Calculated properties

According to DFT (r2SCAN), CuWTi$_2$ (space group P4/mmm) has an in-plane ρλ product of 7.740 10⁻¹⁶ Ω m² and a bulk resistivity × MFP, c direction of 10.62 10⁻¹⁶ Ω m².
According to r2SCAN+SOC, RuNbVTa (space group Imma) has a formation energy from the elements of -0.24 eV per atom.
At the DFT (PBEsol) level, Zn$_6$PtCu$_3$Mg$_2$ (space group Imm2) shows a D(E) averaged from about 0.4 eV below to about 0.4 eV above E$_F$ of 0.338 states/eV per atom and a frequency of the highest optical mode at Γ in the computed cell of 310.8 cm-1.
At the PET-MAD-S 1.6 (machine-learned potential) level, BiCaBaBr (space group R$\bar{3}$m) shows a Voigt–Reuss–Hill shear modulus of 13.59 GPa, a Young's modulus E in the Hill approximation of 34.90 GPa, an elastic tensor component C$_{11}$ of 44.00 GPa, an elastic tensor component C$_{12}$ of 22.29 GPa, an elastic tensor component C$_{13}$ of 18.50 GPa and an elastic tensor component C$_{33}$ of 37.61 GPa.
At the DFT (PBEsol) level, Au$_3$RbS$_2$ (space group P$\bar{3}$m1) shows a Debye characteristic temperature from elastic data of 96.77 K.
At the DFT (LDA) level, NaBeP (space group P4/nmm) shows a lowest Γ-point phonon frequency excluding acoustic modes (imaginary reported as negative) of 157.5 cm-1.
At the hybrid DFT (HSE06) level, NiRhSc$_2$ (space group P4/mmm) shows a D(E) averaged from about 0.2 eV below to about 0.2 eV above E$_F$ of 0.386 states/eV per atom and a mean magnitude of the group velocity on the Fermi surface of 6.461 10⁵ m/s.
As measured, unstrained CdS (P63mc) has a band gap of 2.42 eV. According to hybrid DFT (HSE06), CdS (space group P4$_2$/mnm) (-2.4% [110] uniaxial strain) has a computed min. direct gap of 1.962 eV.
According to mBEEF, Sc$_2$AsSe (space group P4/mmm) has a formation energy from the elements of -1.62 eV per atom.
At the DFT (PBEsol) level, CuSn4 (space group Ccce) (+1% uniaxial strain along [010]) shows a lattice parameter a of 6.280 Å, a length of lattice vector b of 11.94 Å, a c lattice constant of 6.268 Å, a volumetric mass density of 7.612 g cm⁻³, a mean distance to the closest neighbouring atom of 2.759 Å and a min. Cu–1NN distance of 2.759 Å.
At the BEEF-vdW level, Rb2CaZnF6 (space group Fm-3m) shows a cell volume per atom of 17.0 Å^3/atom.
As measured, As2Se3 (P21/c) has a volume of 25.62 Å³/atom (diffraction). According to MACE-MPA-0+D3(BJ) (machine-learned potential), As$_2$Se$_3$ (space group P$\bar{3}$m1) has a cell volume per atom of 23.1 Å^3/atom.
According to r2SCANh, Al2NP (space group Pmn21) (+2% biaxial strain in the (001) plane, other dimensions held) has a computed E$_g$ of 1.13 eV.
At the DFT (r2SCAN) level, WNbB$_2$ (space group Pmc2$_1$) shows a lattice parameter a of 3.132 Å, a length of lattice vector b of 4.602 Å, a c lattice constant of 6.020 Å, a volumetric mass density of 11.42 g cm⁻³ and a mean distance to the closest neighbouring atom of 2.109 Å.
At the DFT (PBEsol) level, AgNi$_3$N (space group Pm$\bar{3}$m) (ε$_{biax}$ = +1.5% in the (001) plane) shows a cell volume per atom of 10.9 Å^3/atom.
At the DFT (PBEsol) level, Co$_3$Sr$_2$Ge (space group R$\bar{3}$m) shows a lowest Γ-point phonon frequency excluding acoustic modes (imaginary reported as negative) of -74.02 cm-1.
Experiment gives unstrained SrS (Fm-3m) a volume of 27.26 Å³/atom (diffraction). According to AM05, rock-salt SrS (-0.8% [111] uniaxial strain) has a cell volume per atom of 27.1 Å^3/atom.
At the MS1 level, Zn$_4$MgSr (space group P6/mmm) shows a cell volume per atom of 20.5 Å^3/atom.
At the hybrid DFT (HSE06) level, Sr2IrH5 (space group I4mm) (+1.2% uniaxial strain along [001]) shows a cell volume per atom of 14.0 Å^3/atom.
According to DFT (r2SCAN), La$_4$S$_2$TeSeH$_4$ (space group C2/m) (ε$_{biax}$ = +1.5% in the (010) plane) has a lattice parameter a of 17.87 Å, a length of lattice vector b of 4.087 Å, a c lattice constant of 7.257 Å, a volumetric mass density of 5.689 g cm⁻³, a mean distance to the closest neighbouring atom of 2.623 Å and a min. S–1NN distance of 3.042 Å.
At the MS1 level, AgPdLu$_2$ (space group P4/mmm) (using the Y$_2$PdAg cell parameters) shows a computed E$_g$ of 0.00 eV.
According to PET-OMat-S (machine-learned potential), Ga$_2$AlCo$_4$Ge (space group Pmmm) has a cell volume per atom of 12.0 Å^3/atom.
At the SevenNet-l3i5 (machine-learned potential) level, InScOSe$_2$ (space group P4/nmm) shows a lowest Γ-point phonon frequency excluding acoustic modes (imaginary reported as negative) of 22.29 cm-1.
At the DFT (PBEsol) level, ZnPt$_4$Ag$_3$ (space group I4/mmm) (using the Mg$_3$Pt$_4$Zn cell parameters) shows a D(E) averaged from about 0.2 eV below to about 0.2 eV above E$_F$ of 0.504 states/eV per atom.
According to DFT (r2SCAN), Ni$_5$Nb (space group P$\bar{6}$2m) has a D(E) averaged from about 0.2 eV below to about 0.2 eV above E$_F$ of 0.815 states/eV per atom.
At the hybrid DFT (HSE06) level, Cu$_2$BaTe$_2$ (space group P$\bar{3}$m1) shows a formation energy from the elements of -0.89 eV per atom.
According to DFT (PBEsol), W$_2$TaZrSi$_2$ (space group Fmm2) has a cell volume per atom of 15.6 Å^3/atom.
At the DFT (PBEsol) level, In3AlAs3Sb (space group Pm) shows a computed E$_g$ of 0.00 eV.
According to DFT (PBEsol), Co$_2$SbAsS$_2$ (space group P2$_1$) (remark: without LO-TO splitting) has a maximum zone-center phonon frequency (no LO-TO splitting) of 387 cm-1.
Experiment gives BN (hexagonal layered, P63/mmc) a smallest direct gap of 6.36 eV (film, 300 K, photocurrent excitation spectroscopy). At the MS-B86bl level, h-BN (space group P6$_3$/mmc) (at 2 GPa) shows a computed min. direct gap of 4.912 eV.
At the DFT (r2SCAN) level, InGa2AlO6 (space group R-3) (+1.5% biaxial strain in the (0001) plane) (remark: without LO-TO splitting) shows a maximum zone-center phonon frequency (no LO-TO splitting) of 675 cm-1.
At the r2SCAN+rVV10 level, AlBN$_2$ (space group Pm) shows a lowest Γ-point phonon frequency excluding acoustic modes (imaginary reported as negative) of 281.6 cm-1.